hexagonal Sr3La2I12 (P6/m) | r²SCAN+rVV10 | cell volume per atom 66.3 A^3/atom
monoclinic Si3N4 (P2/m) | r²SCAN | cell volume per atom 11.2 A^3/atom [observed: Si3N4 (P63/m): volume 10.39 Å³/atom (150 K, diffraction)]
monoclinic KAg2F7 (C2/c) | r²SCAN | cell volume per atom 14.9 A^3/atom
NaAl2F7 (I4/mmm) | r²SCAN | cell volume per atom 9.8 A^3/atom
MoSCl (P-1) | rev-vdW-DF2 | cell volume per atom 19.4 A^3/atom
Os2MnSb (Fm-3m) | r²SCAN | cell volume per atom 15.2 A^3/atom
RbKCrCl4 (P21) | r²SCAN+rVV10 | cell volume per atom 28.2 A^3/atom
La2TeBr2 (R-3m) | r²SCAN+rVV10 | cell volume per atom 34.1 A^3/atom